Within DFT-PBEsol, InGaSb2 [Cm] (+2.4% biaxial strain in the (100) plane) is found to have an a of 22.96 angstrom, a unit cell dimension b of 4.572 angstrom, a c lattice constant of 7.935 angstrom, a D_calc of 5.451 g/cc, a mean nearest-neighbour distance of 2.715 angstrom and a shortest In–neighbor distance in the first coordination shell of 2.807 angstrom.
Within PBE+D3(BJ), trigonal ordered In0.25Ga0.75Se0.5S0.5 [P3m1, #156] ((0001) biaxial strain, ε = +1%) is found to have an a of 3.793 angstrom, a c lattice constant of 15.81 angstrom, a D_calc of 4.604 g/cc, a mean nearest-neighbour distance of 2.470 angstrom, a shortest Ga–neighbor distance in the first coordination shell of 2.408 angstrom and a longest Ga bond length in the first coordination shell of 2.618 angstrom.
tetragonal ordered Sc0.75In0.25N [I4/mmm, #139] ((001) biaxial strain, ε = +1%) was studied in DFT-PBEsol, where its a equals 4.556 angstrom, its c lattice constant equals 8.997 angstrom, its D_calc equals 5.436 g/cc, its mean nearest-neighbour distance equals 2.222 angstrom, its shortest N–neighbor distance in the first coordination shell equals 2.167 angstrom and its longest N bond length in the first coordination shell equals 2.332 angstrom.
L10 PdZn [P4/mmm, #123] was studied in DFT-PBEsol, where its a equals 2.867 angstrom, its c lattice constant equals 3.342 angstrom, its D_calc equals 10.39 g/cc and its mean nearest-neighbour distance equals 2.627 angstrom. When it is measured, a = 2.899, c = 3.346 Å (diffraction).
Within DFT-PBEsol, D03-ordered triiron aluminide is found to have an a of 5.686 angstrom, a D_calc of 7.028 g/cc and a mean nearest-neighbour distance of 2.462 angstrom. Experimentally, it has a = 5.78 Å (face-centred cubic) and a density of 6.7 g/cm³.
monoclinic ordered Zn0.5Cd0.5In2Se4 [C2, #5] (under uniaxial strain of -0.5% in the [001] direction) was studied in DFT-r2SCAN, where its a equals 8.243 angstrom, its unit cell dimension b equals 11.72 angstrom, its c lattice constant equals 8.215 angstrom, its D_calc equals 5.311 g/cc, its mean nearest-neighbour distance equals 2.562 angstrom and its shortest Se–neighbor distance in the first coordination shell equals 2.485 angstrom.
cubic gadolinium nickel arsenide GdNi4As12 [Im-3, #204] was studied in PBE+U, where its a equals 8.499 angstrom.
LN-type zinc tin trioxide was studied in DFT-PBEsol, where its a equals 5.286 angstrom, its c lattice constant equals 14.03 angstrom, its D_calc equals 6.812 g/cc and its mean nearest-neighbour distance equals 2.010 angstrom. In experiments on it, a = 5.262, c = 14.003 Å (powder).
Within DFT-PBE, rhombohedral potassium palladium oxide KPd2O3 [R-3m, #166] ((0001) biaxial strain, ε = -0.5%) is found to have an a of 6.198 angstrom, a c lattice constant of 18.62 angstrom, a D_calc of 4.825 g/cc, a mean nearest-neighbour distance of 2.161 angstrom, a shortest K–neighbor distance in the first coordination shell of 2.693 angstrom and a longest K bond length in the first coordination shell of 2.809 angstrom. In the lab, unstrained KPd2O3 (R-3m) shows a = 6.073, c = 18.777 Å (293 K, diffraction).
Within DFT-PBEsol, orthorhombic intermetallic TiW [Cmmm, #65] (under uniaxial strain of +1.5% in the [010] direction) is found to have an a of 3.125 angstrom, a unit cell dimension b of 4.572 angstrom, a c lattice constant of 4.396 angstrom, a D_calc of 12.25 g/cc, a mean nearest-neighbour distance of 2.697 angstrom and a shortest Ti–neighbor distance in the first coordination shell of 2.697 angstrom.
Within PBE+U, orthorhombic barium strontium cobalt fluoride BaSrCoF6 [Aea2, #41] is found to have an a of 5.950 angstrom, a unit cell dimension b of 5.955 angstrom and a c lattice constant of 17.24 angstrom.
Within DFT-PBE, monoclinic hafnium zirconium niobium nitride Hf2ZrNbN4 [P2/m, #10] ((001) biaxial strain, ε = +2.4%) is found to have an a of 5.662 angstrom, a unit cell dimension b of 3.268 angstrom, a c lattice constant of 5.475 angstrom, a D_calc of 10.43 g/cc, a mean nearest-neighbour distance of 2.266 angstrom and a shortest Hf–neighbor distance in the first coordination shell of 2.248 angstrom.
cubic lead chromium oxide PbCrO3 [Pm-3m, #221] was studied in DFT-r2SCAN (remark: not the ground state), where its a equals 3.855 angstrom, its D_calc equals 8.903 g/cc and its mean nearest-neighbour distance equals 2.087 angstrom. Experiment gives it a = 4 Å (cubic perovskite, x-ray powder diffraction).
Within DFT-PBEsol, monoclinic gallium aluminum phosphide Ga2AlP3 [Cc, #9] is found to have an a of 6.673 angstrom, a unit cell dimension b of 11.56 angstrom, a c lattice constant of 6.673 angstrom, a D_calc of 3.550 g/cc, a mean nearest-neighbour distance of 2.357 angstrom and a conventional unit cell angle β of 109.5 degrees.
Within DFT-PBE, rhombohedral ordered InP0.5Sb0.5 [R3m, #160] ((0001) biaxial strain, ε = +2%) is found to have an a of 4.538 angstrom, a c lattice constant of 21.68 angstrom, a D_calc of 4.926 g/cc, a mean nearest-neighbour distance of 2.677 angstrom, a shortest Sb–neighbor distance in the first coordination shell of 2.822 angstrom and a longest Sb bond length in the first coordination shell of 2.869 angstrom.
Within DFT-r2SCAN, PdAuSn8 [C222] (-0.75% biaxial strain in the (001) plane) is found to have an a of 6.451 angstrom, a unit cell dimension b of 11.60 angstrom, a c lattice constant of 6.571 angstrom, a D_calc of 8.463 g/cc, a mean nearest-neighbour distance of 2.811 angstrom and a shortest Pd–neighbor distance in the first coordination shell of 2.796 angstrom.